Simulation summary

formula & space group & functional & proportion of κ_lat carried by intermode tunnelling at 300 K calculated with r2SCAN+U [%] & κ_lat anisotropy ratio (max/min) at 300 K from BTE calculations using r2SCAN with a Hubbard U correction & r2SCAN+U BTE phonon thermal conductivity κph in the direction of poorest heat conduction at 300 K [W/m·K] & r2SCAN+U average phonon linewidth-to-frequency ratio at 300 K [%] & κl,avg (300 K, phonon BTE, r2SCAN+U) [W/m·K] & lab value \\
\hline
strontium molybdate (SrMoO4) & P2_1/c, no. 14 & Boltzmann equation in r²SCAN+U & 55 & 1.46 & 0.71 & 6.3 & 0.87 & SrMoO4 (I41/a): thermal conductivity 4.2 W/(m K) (in the basal plane, 300 K) \\